Simulation summary

At the r2SCAN+rVV10 level, TiRuAs(11-21) surface (P-62m) shows a surface formation energy of 1.61 J/m².

At the r²SCAN level, TlBaLaSc2Se2S4 (Cc) shows an atomic volume of 25.7 Å3/atom.

At the r²SCAN level, the (111) surface of cubic La2O3 (Ia-3) shows an ionization energy of 4.92 eV.

According to r²SCAN, Al3SiP2ON7(20-1) surface (Pm) (remark: may be polar) has a surface formation energy of 2.20 J/m².

At the HSE06 level, ZnGaAsS (R3m) shows an atomic volume of 21.6 Å3/atom.

According to Boltzmann equation in the hybrid HSE06, InWO4 (Cmmm) has a HSE06 BTE fraction of phonon thermal conductivity arising from intermode tunneling at 300 K of 1.08 % and an average fractional linewidth Γ/ω at T = 300 K from the HSE06 phonon BTE of 1.43 %.

According to r2SCAN+U+rVV10, VF4 (P21/c) has a largest atomic magnetic moment of 0.75 Bohr magnetons, a J_s of 0.00 T and an E(lowest non-FM order) − E(FM) of -6 meV per magnetic atom.

According to HSE06, Sb4Se5S (R-3m) has a calculated smallest direct band-gap energy E_g,dir of 0.29 eV.

According to AMSET (on HSE06's bands), PbBi2S4 (R-3m) (wavelength: 800, thickness: 800, diameter: 10, bias: 2.8, gap: HSE06, bands: hse06) has a μ_n (photodiode) of 130.5 cm²/Vs and a hole drift mobility in the photodiode of 39.2 cm²/Vs.

According to HSE06, LiInSb4 (F222) has a calculated bandgap of 1.20 eV.

At the r²SCAN level, MnCo4In11 (P2/m) (remark: the magnetic order is undecided) shows a largest atomic magnetic moment of 4.08 Bohr magnetons, a J_s of 0.22 T, an absolute DOS spin polarization at E_F of 35 % and an E(lowest non-FM order) − E(FM) of 0.0 meV per magnetic atom.

According to r2SCANh, of the electrons alone, at long wavelengths, SrCaTa2Nb2O12 (P-3) has a birefringence δ of 0.325 and an index of refraction of 1.952.

At the r2SCAN+U level, La2Gd2Cu2MnO10 (P21/c) shows a wavenumber of the lowest optical phonon at the Γ point of 43 cm⁻¹.

According to strained cells' levels (r2SCAN, without spin-orbit coupling), Cu3TaTe3Se (R3m) (temperature: 600, bands: hse06, carriers: holes, doping: 19) has a DP constant for holes of 1.2 eV.

At the r²SCAN level, BaIr2Sn2 (P4/nmm) shows a crystallographic density D_x of 10.84 g/cm3, a cohesive energy (E_coh) of 5.04 eV atom⁻¹ and a density of states at the Fermi level of 0.527 per eV per atom.

At the HSE06+D3 level, Hf2CS2 (R-3m) shows an E_f of -1.41 eV atom⁻¹.

According to HSE06, zircon-type ZrSiO4 has a calculated smallest direct band-gap energy E_g,dir of 6.73 eV and a calculated band gap including spin-orbit coupling of 6.45 eV. In experiments on it, the band gap is 7.1 eV (estimate from synchrotron-excited luminescence spectra).

According to r2SCAN+rVV10, MgCN2 (R-3m) has a crystallographic density D_x of 2.48 g/cm3 and a cohesive energy (E_coh) of 5.57 eV atom⁻¹.

At the isotropic Eliashberg theory in r2SCAN level, YPt2B2C (I4/mmm) shows an isotropic Eliashberg T_c of 19.5 K. In the lab, it shows a superconducting temperature of 10 K (LuNi2B2C type).

According to r²SCAN, Ti4CN3 (R-3m) has a principal plasma energy ratio ħω_p,mid/ħω_p,max of 1, a total solar absorptance of a smooth, flat surface of 36 %, a visible light transmittance of a film 10 nm thick of 61 %, a Q_LSP (−ε′/ε″) at 633 nm of 0.65, an optical reflectance for 633 nm light of 46 % and a ΔR between polarizations at 633 nm of 3 points.

At the r²SCAN level, Ta7W (Im-3m) shows a crystallographic density D_x of 17.03 g/cm3, a decomposition energy (negative if stable) of 22 meV per atom, a cohesive energy (E_coh) of 7.97 eV atom⁻¹ and a density of states at the Fermi level of 1.11 per eV per atom.

At the r2SCAN+rVV10 level, TiP2O7 (Pc) shows a magnetic moment per atom of 0.00 Bohr magnetons per atom.

According to r2SCAN+rVV10, CsVW2S6 (P-62m) has a calculated bandgap of 1.35 eV.

At the r²SCAN level, Lu2Sn4O7 (P21) shows an atomic volume of 17.2 Å3/atom.